formula, space group, case, theory, remark, result, expt.
HfAgSiAs, #129, same cell size and shape as HfCuSiAs, LDA, -, average DOS within approximately ±0.2 eV of the Fermi level 0.217 states/eV per atom, -
Mg5PdIn, #123, -, HSE, -, computed band gap Eg 0.00 eV, -
BaMg2Cu3, #123, -, HSE, -, ΔEf 0.04 eV/atom, -
In4Al2Sb3As3, #115, +1.2% (001) biaxial strain, HSE, -, computed band gap Eg 0.38 eV, -
In2Al5As6Sb, #160, +1.5% strain applied along the [1-100] axis, r²SCAN, -, unit cell dimension a 4.180 Å; c-axis lattice parameter 71.26 Å; volumetric mass density 4.367 g cm⁻³; mean nearest-neighbour (NN) spacing 2.505 Å; minimum first-shell distance around Sb 2.646 Å; longest Sb bond length in the first coordination shell 2.708 Å, -
HfWSeTe3, #6, -, optB86b-vdW, -, average DOS within approximately ±0.2 eV of the Fermi level 0.581 states/eV per atom, -
FeMnPt4Ni4, #99, -, PET-OMat-S (machine-learned potential), not the ground state, polycrystalline shear modulus in the Voigt-Reuss-Hill approximation 93.01 GPa; isotropic Young's modulus in the Voigt–Reuss–Hill (VRH) scheme 246.5 GPa; elastic modulus C11 407.5 GPa; elastic modulus C12 154.7 GPa; elastic modulus C13 186.8 GPa; elastic modulus C33 272.4 GPa, -
CuFeBi, P4/nmm, +0.8% uniaxial strain along [001], vdW-DF-C09, -, total magnetic moment per atom 0.81 μB per atom, -
Ti3Pt, #63, -, r²SCAN, without LO-TO splitting, maximum zone-center phonon frequency (no LO-TO splitting) 278 cm⁻¹, -
ZrCrSi4C6, #25, -2% strain applied along the [001] axis, PBEsol+DMFT, -, largest persistent d-electron local moment in the paramagnet 0.832 Bohr magnetons; largest instantaneous d-shell magnetic moment 2.052 Bohr magnetons; quasi-particle mass in units of the bare band mass 1.775, -
Zr3NbAl2C2, #187, -, r²SCAN, -, average DOS within approximately ±0.4 eV of the Fermi level 0.369 states/eV per atom; energy relative to the P3m1 ordering 2.491 meV/atom, -
AgCuBi, I4/mmm, -, HSEsol, -, computed band gap Eg 0.00 eV, -
ordered ZrTe0.5Se0.5, #11, -, GGA-PBEsol, -, average DOS within approximately ±0.4 eV of the Fermi level 0.472 states/eV per atom; energy relative to the Pmc21 ordering -45.96 meV/atom, -
BaCaHgP2, P1, P1 order with 64% unlike pairs, r²SCAN, -, electron effective mass 0.19 m_e, -
La3SnN2, #139, external pressure of 3 GPa, BEEF-vdW, -, average DOS within approximately ±0.2 eV of the Fermi level 0.564 states/eV per atom, -
Ir3Pt4, #44, -, r²SCAN, -, volume 14.8 A^3/atom, -
C26H10N4, #2, external pressure of 6 GPa, r²SCAN50, "doubtful: the k-mesh, or the interpolation on it, may be too coarse", computed band gap Eg 2.22 eV, -
β-magnesium silicide, -, +2.4% strain applied along the [111] axis, HSE06@PBE, -, computed Eg (direct) 2.300 eV, "unstrained Mg2Si (Fm-3m): smallest direct gap = 2.17 eV (roughly, at 77 K, by reflectivity)"
Pd3Se4, Fd-3m, on the lattice of Mn3Se4, PBEsol+DMFT, -, largest persistent d-electron local moment in the paramagnet 0.050 Bohr magnetons; largest instantaneous d-shell magnetic moment 0.966 Bohr magnetons; quasi-particle mass in units of the bare band mass 1.069, -
CaZn2Ga, #166, same cell size and shape as CaCu2Ga, GGA-PBEsol, -, bulk modulus B 68 GPa, -
KCaHgSb, #215, -, HSE, doubtful, electron effective mass 1.13 m_e, -
TiTaO4, #119, -, SevenNet-l3i5 (machine-learned potential), -, elastic modulus C11 116.7 GPa; elastic modulus C12 377.2 GPa; elastic modulus C13 109.4 GPa; elastic modulus C33 112.4 GPa; elastic modulus C44 33.05 GPa, -
D019 MoCo3, -, -2% strain applied along the [1-100] axis, LDA, -, total magnetic moment per atom 0.07 μB per atom, -
R-phase NiTi, #147, +2% (0001) biaxial strain, HSE, -, computed band gap Eg 0.00 eV, "unstrained NiTi (austenite, Pm-3m): band gap = 0 eV (metallic, no gap)"